Calculated properties

GaAlN2 [P2/m, monoclinic]
functional: DFT-PBEsol
lattice parameter a: 5.069 Å
b lattice parameter: 2.925 Å
lattice constant c: 7.167 Å
mass per unit volume: 5.846 g/cc
mean nearest-neighbor separation: 2.054 Å
β (conventional cell): 90.01 °

Ba2ZnMoO6 [Fm-3m], at 4 GPa
functional: DFT-PBE
lattice parameter a: 8.128 Å
mass per unit volume: 6.581 g/cc
mean nearest-neighbor separation: 2.141 Å
minimum first-shell distance around Mo: 1.932 Å
d_max from Mo to its first coordination shell: 1.932 Å
relative volume variation: -2.959 %
observed: Ba2ZnMoO6 (Fm-3m) at ambient pressure: a = 8.103 Å